Computed values

When rhombohedral Sb3Se2 (R-3m, #166) (lattice parameters set to Sb3Te2 values) is calculated with PET-OMAD-S (machine-learned potential) (remark: doubtful: it relaxed to a cell whose proportions differ from the given one's by over 8%), the lowest optical phonon at the zone centre (negative if imaginary) is 25.08 cm⁻¹.
When tetragonal AlCd2NaSe4 (I-4, #82) (external pressure of 2 GPa) is calculated with DSH, the computed band gap is 3.1 eV.
We ran r²SCAN on tetragonal Cu2SrO2 (I4_1/amd, #141) and found that its lattice constant a is 5.459 Å, its lattice constant c is 9.795 Å, its density is 5.614 g/cm³, its mean distance to the nearest neighbour is 1.956 Å, its shortest distance from O to its first shell of neighbours is 1.833 Å and its longest distance from O to its first shell of neighbours is 1.833 Å. Experiment gives Cu2SrO2 (I41/amd) a = 5.469, c = 9.826 Å (powder) and a density of 5.54 g/cm³ (single crystal, X-ray density, X-ray diffraction).
We ran PET-OMat-S (machine-learned potential) on HfPd2P2 (P-3m1) and found that its elastic constant C44 is 62.10 GPa, its Poisson's ratio (Hill average) is 0.330, its longitudinal speed of sound in a polycrystal is 4.997 km/s, its transverse speed of sound in a polycrystal is 2.515 km/s and its elastic Debye temperature is 329.6 K.
When tetragonal VGdO4 (P4/nbm, #125) is calculated with MGGAC, the largest spin moment on one atom is 6.789 μB.
We ran evGW@r2SCAN on tetragonal K2GeCl6 (I4/m, #87) (shear strain of +1.5% between the [100] and [001] directions) and found that its computed smallest direct gap is 5.676 eV.
We ran HSE06 on ZnIn4N4S (R3m) (+2% biaxial strain in the (0001) plane) and found that its computed smallest direct gap is 0.416 eV.
We ran r2SCAN+D4 on monoclinic CaO2 (C2/c, #15) (+3% uniaxial deformation along [010]) (remark: without LO-TO splitting) and found that its top optical phonon is 894 cm-1.
When 4H-SiC (P63mc) is calculated with LDA, the volume is 10 Å³/atom. In the lab, SiC (R3m) shows a volume of 10.33 Å³/atom (diffraction).
When tetragonal Mg3BN3 (P4/mmm, #123) (external pressure of 15 GPa) is calculated with r²SCAN, the lowest optical phonon at the zone centre (negative if imaginary) is 148.5 cm⁻¹.
We ran r2SCAN+rVV10 on monoclinic Sn2TiSe6 (C2/m, #12) (biaxially strained by -2% in the (001) plane) and found that its lowest optical phonon at the zone centre (negative if imaginary) is -102.6 cm⁻¹.
We ran MACE-MPA-0 (machine-learned potential) on rhombohedral LaK2RbBr6 (R3, #146) and found that its lowest optical phonon at the zone centre (negative if imaginary) is 35.13 cm⁻¹.